formula; space group; case; method; volume [Å³/atom]; experimental value
Li₄Sr₄Bi₃Sb; I4mm; +1.5% uniaxial strain parallel to [100]; PBEsol; 28; -
Mn₂CoGa; P4/mmm; -; PBEsol; 12; -
La₃Li₂Sn₂; Immm; +2.4% biaxial strain parallel to (001); r2SCAN; 31; -
Ag₃PSe₄; Pmn2₁; +3% biaxial strain parallel to (001); r2SCAN; 25; -
Rb2K2ZnP2; R-3m; -; PBEsol; 35; -
Nb2Cr3Mo; R-3m; -; SevenNet-0 (machine-learned potential); 15; -
ordered Mo₀.₅W₀.₅Si₂; P4/nmm; -; PBEsol; 13; -
RuTi₂O₆; P312; +0.75% biaxial strain parallel to (0001); PBEsol; 10; -
Hf₃VCo₄; P4/mmm; +1% biaxial strain parallel to (001); SevenNet-l3i5 (machine-learned potential); 15; -
ordered Sn₀.₅Ge₀.₅; Amm2; -0.5% uniaxial strain parallel to [100]; PET-OMAD-S (machine-learned potential); 23; -
NbPt₈; I4/mmm; -; MACE-MPA-0 (machine-learned potential); 16; -
Fe₃Pt₂Ni; C2/m; -; r2SCAN; 13; -
VMoPt14; Imm2; -; SevenNet-0 (machine-learned potential); 16; -
In2Au2Sn3; I4/mmm; -; PBEsol; 23; -
WMoC; Pca2₁; -; optB88-vdW; 13; -
LiYbCd; P-6m2; -3% uniaxial strain parallel to [11-20]; SevenNet-l3i5 (machine-learned potential); 26; -
ordered Sn₀.₂₅Ge₀.₅Si₀.₂₅C; Aem2; -; PBEsol; 12; -
Sc₅SbTe₄; Immm; -; HSE06; 25; -
KSnAs; P6₃mc; +1% biaxial strain parallel to (10-10); LDA; 30; unstrained KSnAs (P63mc): volume 31.21 Å³/atom (diffraction)
MgAu₅Ag₂; I4/mmm; +1.5% biaxial strain parallel to (100); r2SCAN; 17; -
ordered Hf₂.₅Zr₀.₅CP; Amm2; +1.5% biaxial strain parallel to (100); HSE06; 16; -
PbZrO3; P21/m; +2.4% uniaxial strain along [010]; r2SCAN; 14; unstrained PbZrO3 (Pbam): volume 14.25 Å³/atom (300 K, diffraction)
ScAuIn₅; P4/mmm; -3% uniaxial strain parallel to [001]; PET-OMAD-S (machine-learned potential); 23; -
CoNiSn₂; P2₁/m; -; PBEsol; 16; -